We ran r2SCAN on Ag₂HgTcF₈ in P2/m and found that its electron mass (at 3° from [101]) is 0.46 m_e, its electron mass (along [10−1]) is 0.88 m_e and its electron mass (along b) is 0.93 m_e.
In the lab, Eu2Mo3O12 (Pba2) shows a volume of 17.17 Å³/atom (300 K, diffraction). When beta′-Eu₂Mo₃O₁₂ is calculated with r2SCAN, the volume is 17 Å³ per atom.
We ran r2SCAN+rVV10 on CsTl3Br8 in P-3m1 and found that its band centre from the valence band top (filled shells, Br 4p) is -0.94 eV.
We ran r2SCAN+rVV10 on SrLa4Y3Se8 in R-3m and found that its field gradient Vzz (Sr) is 0.58 ×10²¹ V/m², its field gradient's asymmetry (Sr) is 0.00, its quadrupole coupling size (Sr) is 4.25 MHz and its highest NQR line (Sr) is 0.709 MHz.
We ran r2SCAN on Y2ScGaN in P4/mmm and found that its shear modulus is 75.3 GPa, its Young's modulus is 181 GPa, its Poisson ratio is 0.20, its density is 5.15 g/cm³, its hydrostatic bulk modulus is 101 GPa and its universal anisotropy index is 0.09.
We ran r2SCAN on Ba2PdTiO6 in Fm-3m and found that its energy above hull is 41 meV/atom, its cohesive energy is 5.49 eV/atom and its density is 6.80 g/cm³.
We ran r2SCAN+rVV10 on Ba₃BiTe in P2₁/m and found that its elastic constant (C46) is -1.3 GPa.
When Ca₄CuAuN₂ in Amm2 is calculated with r2SCAN, the sunlight absorbed by an opaque piece is 56 %, the daylight through a 10 nm film is 41 %, the width of hyperbolic range is 0.77 eV and the mean interband ε2 from 800 to 2500 nm is 8.0.
We ran r2SCAN+U on Fe₆O₇F₅ in Pm and found that its calculated least direct gap slope with log volume is 1.49 eV, its log moment slope with log volume is 0.15 and its hydrostatic bulk modulus is 125 GPa.
When YCuSeS in P3m1 is calculated with HSE06, the calculated least direct gap is 2.78 eV and the calculated band gap with spin-orbit coupling is 2.16 eV.
We ran r2SCAN on La2Rh4GaSi3 in P-4m2 and found that its permittivity at 633 nm (ε1) is -2.0 and its permittivity at 633 nm (ε2) is 14.
When Tl₂MgMnF₆ in Fm3̄m is calculated with r2SCAN+U, the energy of formation is -2.8 eV per atom.